Calculated properties

Compound & Symmetry & Method & Remark & Result & expt. \\
\hline
Li2US3 & C2/m & r²SCAN & - & density 4.79 g/cc; energy above the convex hull of competing phases -27 meV per atom; cohesive energy Ec 4.61 eV per atom; density of states at the Fermi energy 0.17 per eV per atom & - \\
HoMg & Pm-3m & GGA-PBE & - & volume per atom 26.9 A^3/atom & volume = 26.54 Å³/atom (diffraction) \\
Mn2RuGe & P4/mmm & r²SCAN & - & largest site-resolved magnetic moment 3.59 μB; μ0M 0.00 T; Fermi-level spin polarization magnitude 0.0 %; lowest energy among non-FM spin configurations, referenced to FM -92.9 meV per magnetic atom & - \\
Ca2ZnN2 & I4/mmm & r2SCANh & - & total magnetic moment per atom 0.00 Bohr magnetons per atom & - \\
K2Te5 & C2/m & r2SCAN+rVV10 & - & density 4.64 g/cc; energy above the convex hull of competing phases -8 meV per atom; cohesive energy Ec 2.67 eV per atom & - \\
BaCoO2 & Cmce & r²SCAN & - & volume per atom 15.8 A^3/atom & BaCoO2 (P3121): volume = 16.62 Å³/atom (diffraction) \\
KCrZr2O6 & P2/m & r2SCAN+U & the magnetic order is undecided & total magnetic moment per atom 0.30 Bohr magnetons per atom & - \\
FeV2O6 & Pnnm & r²SCAN & - & density 4.69 g/cc; energy above the convex hull of competing phases 49 meV per atom; cohesive energy Ec 5.72 eV per atom; density of states at the Fermi energy 0.38 per eV per atom & - \\
FeGe2I6 & C2/m & r2SCAN+rVV10 & - & density 4.97 g/cc; energy above the convex hull of competing phases 84 meV per atom; cohesive energy Ec 2.66 eV per atom & - \\
delafossite AgFeO2 & R-3m & GGA-PBE & - & density 6.42 g/cc; energy above the convex hull of competing phases 101 meV per atom; cohesive energy Ec 4.22 eV per atom & density = 6.39 g/cm³ (delafossite, single crystal, Berman balance in toluene) \\
AcBC2N2 & P21/m & r²SCAN & - & total magnetic moment per atom 0.00 Bohr magnetons per atom & - \\
BiTeI & Pnma & r2SCAN+D3 & - & volume per atom 37.3 A^3/atom & - \\
Na2IrH7 & Imm2 & r²SCAN & - & ΔEf -0.36 eV per atom & - \\
LaAuZnGe & Amm2 & r²SCAN & - & ΔEf -0.76 eV per atom & - \\
Cu2ZnO4 & I41/amd & r²SCAN & - & ΔEf -0.90 eV per atom & - \\
CoPS & Pca21 & r²SCAN & - & volume per atom 13.2 A^3/atom & - \\